Q: What does DFT-r2SCAN give for thorium selenite (Th(SeO$_{3}$)$_{2}$) [Pnnm]?
A: The volume per atom is 20.9 Å^3/atom.

Task: estimate the DFT-r2SCAN result for vanadium nitride (VN) [I4$_{1}$md].
Answer: volume per atom 8.5 Å^3/atom
Measurements on VN (Fm-3m) find a volume of 8.79 Å³/atom (diffraction).

Task: estimate the r2SCANh result for monoclinic scandium oxyfluoride [P2$_{1}$/c].
Answer: volume per atom 11.4 Å^3/atom
Measurements on ScOF (P21/c) find a volume of 11.46 Å³/atom (diffraction).

Task: estimate the r2SCAN+U result for TiCoPb$_{2}$O$_{6}$ [I4mm].
Answer: volume per atom 13.4 Å^3/atom

Q: What does DFT-PBEsol give for MgCu$_{4}$CaO$_{8}$ [I-4]?
A: The volume per atom is 10.2 Å^3/atom.

Q: What does DFT-r2SCAN give for InZn$_{2}$CsF$_{6}$ [Fm-3m]?
A: The volume per atom is 14.5 Å^3/atom.

Q: What does r2SCAN+U give for MnCu$_{2}$O$_{5}$ [Cc]?
A: The volume per atom is 9.5 Å^3/atom.

Q: What does DFT-HSE06 give for ideal beta-cristobalite germania?
A: The volume per atom is 20.7 Å^3/atom.
Measurements on GeO2 (P42/mnm) find a volume of 9.20 Å³/atom (diffraction).

Task: estimate the DFT-r2SCAN result for AuRhCsAs [P4/nmm].
Answer: volume per atom 26.5 Å^3/atom

Q: What does DFT-r2SCAN give for Hg$_{3}$Ba$_{2}$O$_{4}$I$_{2}$ [C2/m]?
A: The volume per atom is 25.5 Å^3/atom.

Task: estimate the r2SCAN+U result for SnMnSr$_{4}$O$_{8}$ [P4/mmm].
Answer: volume per atom 13.9 Å^3/atom

Q: What does DFT-HSE06 give for MoNbBa$_{2}$O$_{6}$ [Fm-3m]?
A: The volume per atom is 13.7 Å^3/atom.

Q: What does DFT-r2SCAN give for double perovskite MoNiBa$_{2}$O$_{6}$?
A: The volume per atom is 13.0 Å^3/atom.
When MoNiBa2O6 (Fm-3m) is measured, the volume is 13.03 Å³/atom (diffraction).

Q: What does DFT-r2SCAN give for Sn$_{3}$Rh$_{4}$Li$_{2}$ [R-3m]?
A: The volume per atom is 16.4 Å^3/atom.

Q: What does DFT-PBE give for MnS3 [Im-3]?
A: The volume per atom is 15.4 Å^3/atom.

Task: estimate the r2SCAN+rVV10 result for CdNa$_{2}$Se$_{2}$ [P-4m2].
Answer: volume per atom 24.1 Å^3/atom

Q: What does DFT-r2SCAN give for SnPtDy [P-62m]?
A: The volume per atom is 21.5 Å^3/atom.

Task: estimate the r2SCAN+U+rVV10 result for TiMnI$_{4}$ [P-3m1].
Answer: volume per atom 34.2 Å^3/atom

Task: estimate the DFT-PBE result for Re3S2Cl5 [R3] (no spin).
Answer: volume per atom 32.0 Å^3/atom

Q: What does DFT-r2SCAN give for ZnCu [Cmmm]?
A: The volume per atom is 12.4 Å^3/atom.
Experiment gives ZnCu (Pm-3m) a volume of 12.77 Å³/atom (diffraction).

Task: estimate the r2SCAN+rVV10 result for GaAuRb$_{2}$Cl$_{6}$ [Fm-3m].
Answer: volume per atom 25.6 Å^3/atom

Task: estimate the DFT-r2SCAN result for PtLaGe [Pnma].
Answer: volume per atom 21.8 Å^3/atom

Q: What does DFT-r2SCAN give for Nb2SnB [P63/mmc]?
A: The volume per atom is 16.4 Å^3/atom.

Q: What does r2SCAN+rVV10 give for RhTe$_{4}$ [Ccce]?
A: The volume per atom is 27.0 Å^3/atom.

Q: What does DFT-r2SCAN give for WC [Pm-3m]?
A: The volume per atom is 12.4 Å^3/atom.
Experiment gives WC (P-6m2) a volume of 10.38 Å³/atom (diffraction).

Q: What does DFT-r2SCAN give for LiTaF6 [R-3]?
A: The volume per atom is 13.3 Å^3/atom.

Task: estimate the DFT-r2SCAN result for BeNi$_{3}$Fe$_{2}$ [P4/mmm].
Answer: volume per atom 10.3 Å^3/atom

Q: What does DFT-r2SCAN give for Be$_{6}$B$_{2}$O$_{9}$ [C2]?
A: The volume per atom is 6.9 Å^3/atom.

Task: estimate the DFT-r2SCAN result for CsS [P-62m].
Answer: volume per atom 40.3 Å^3/atom
In the lab, CsS (Immm) shows a volume of 43.97 Å³/atom (diffraction).

Q: What does r2SCAN+rVV10 give for Mo$_{4}$RbO$_{12}$ [C2/m] (spin-paired calculation)?
A: The volume per atom is 15.4 Å^3/atom.

Task: estimate the DFT-r2SCAN result for SrCs$_{2}$BrCl$_{3}$ [Pnma].
Answer: volume per atom 40.5 Å^3/atom

Task: estimate the DFT-PBE result for HfCeGeH [P4/nmm].
Answer: volume per atom 18.1 Å^3/atom